La3InC [Pm-3m] was studied in MACE-MPA-0 (machine-learned potential), where its formation energy per atom equals -0.4 eV atom⁻¹.
Within r2SCAN+rVV10, Ge₂MgO₅Ti [P3m1] is found to have a formation energy per atom of -2.0 eV atom⁻¹.
Hf₃Se₂Te₆W [P3m1] was studied in PET-MAD-S 1.6 (machine-learned potential) (remark: doubtful: it includes the strain energy of another functional's geometry), where its formation energy per atom equals -0.7 eV atom⁻¹.
Within r²SCAN, In₂NiPd [C2/m] is found to have a formation energy per atom of -0.4 eV atom⁻¹.
BiCu₆In [Pmm2] was studied in PBE+D3 (remark: doubtful: it includes the strain energy of another functional's geometry), where its formation energy per atom equals 0.1 eV atom⁻¹.
rutile MoO₂ [P4₂/mnm] was studied in TPSS, where its formation energy per atom equals -1.9 eV atom⁻¹. As measured, it has a formation enthalpy of -130 kcal/mol (tetragonal, TiO2 type, 298 K).
ordered Hf₀.₅Ti₀.₅O₂ [Pc] was studied in SevenNet-0+D3(BJ) (machine-learned potential), where its formation energy per atom equals -3.4 eV atom⁻¹. Experimentally, HfTiO4 (orthorhombic alpha-PbO2 type, disordered, Pbcn) has a formation enthalpy of -2034 kJ/mol (powder, 298 K, oxide-melt solution calorimetry with tabulated oxide enthalpies).
Within GGA-PBE, Al₃As₂Sb [P3m1] is found to have a formation energy per atom of -0.3 eV atom⁻¹.
Within LAK, Cd₅HgSe₅Te [P3m1] (remark: doubtful: it includes the strain energy of another functional's geometry) is found to have a formation energy per atom of -0.6 eV atom⁻¹.
Zr10AlIn6Sn [P-31m] was studied in TPSS, where its formation energy per atom equals -0.4 eV atom⁻¹.
P₂Pb₃Pt [P1] was studied in r²SCAN, where its formation energy per atom equals -0.1 eV atom⁻¹.
Within PET-MAD-S 1.6 (machine-learned potential), Suzuki phase Br₈Li₆Mg is found to have a formation energy per atom of -1.8 eV atom⁻¹.